Calculated properties

Crystal; Symmetry; Case; Method; Remark; Result; measured
CdInAlO4; R3m; neutral V_Al, calculated in a cell of 28 atoms; LDA; -; "net spin moment of the cell 3 μB; largest spin moment on one atom 0.415 μB"; -
Sc3InGaN5; Cm; -; LDA (VWN); doubtful: it includes the strain energy of another functional's geometry; energy of mixing from Sc3In2N5 and Sc3Ga2N5 in the C2/m structure 9.187 meV/atom; -
NbN; I41md; -; GGA-PBEsol; -; volume 10.7 Å³/atom; NbN (Fm-3m): volume 10.52 Å³/atom (diffraction)
Bi3SbTe6; Cm; freestanding sheet, layer number N = 1; HSEsol; -; calculated smallest direct gap 1.523 eV; -
Ga2AlSb3; I-4m2; neutral V_Sb (next to 4 Ga), in-plane strain: -1% biaxial, plane: (001), cell size: 30 atoms, μi = μi(pure element); GGA-PBEsol; doubtful; defect formation energy 2.85 eV; -
ZrSeTe; P3m1; sheet, 1 layer; PBE+D3(BJ); -; density of states within about 0.2 eV of the Fermi level 0.264 states/eV per atom; -
C15 HfNi2; -; -; LDA; -; density of states within about 0.4 eV of the Fermi level 0.774 states/eV per atom; -
Sn2Si3Ge3C2; P3m1; -; GGA-PBEsol; doubtful: it includes the strain energy of another functional's geometry; energy of mixing from Sn2Si3C5 and Sn2Si3Ge5 in the P3m1 structure 267.3 meV/atom; -